Computed values

* diamond cubic Si in #227, under 3 GPa: GFN1-xTB (tight binding) volume 21.3 Å³/atom; vs observed: Si (Fd-3m) at ambient pressure: volume = 20.02 Å³/atom (300 K, diffraction)
* KBaFe4As4 in C2/m, +1.5% biaxial strain in the (100) plane: MACE-MPA-0 (machine-learned potential) volume 19.7 Å³/atom
* rhombohedral Zr<sub>5</sub>CN<sub>4</sub> in #166: PET-OMat-S (machine-learned potential) volume 12.3 Å³/atom
* hexagonal ordered Si<sub>0.5</sub>Sn<sub>0.5</sub> in #186: GFN1-xTB (tight binding) volume 27.5 Å³/atom
* tetragonal ordered Sn<sub>0.5</sub>Ge<sub>0.25</sub>Si<sub>0.25</sub> in #115: vdW-DF2 volume 32.3 Å³/atom
* WZ AlAs: r2SCAN+D3(BJ)-ATM volume 22.6 Å³/atom; vs observed: AlAs (F-43m): volume = 22.67 Å³/atom (diffraction)
* trigonal TaHf<sub>5</sub>C<sub>4</sub>Si<sub>2</sub> in #164: PET-OMat-S (machine-learned potential) volume 14.3 Å³/atom
* monoclinic ordered Si<sub>0.5</sub>Ge<sub>0.5</sub> in #12: PET-OMat-S (machine-learned potential) volume 21.9 Å³/atom
* orthorhombic GdCu<sub>3</sub>In<sub>3</sub> in #59: PBE+U volume 19.9 Å³/atom
* In in Fm-3m: GGA-PBEsol volume 25.4 Å³/atom; vs observed: In (I4/mmm): volume = 26.14 Å³/atom (diffraction)
* fluorite-type CuAl2 in Fm-3m: EAM (force field) volume 17.0 Å³/atom; vs observed: CuAl2 (I4/mcm): volume = 14.96 Å³/atom (diffraction)
* trigonal ordered Ge<sub>0.625</sub>Sn<sub>0.375</sub> in #156, under uniaxial strain of -3.6% in the [0001] direction: GGA-PBE volume 27.7 Å³/atom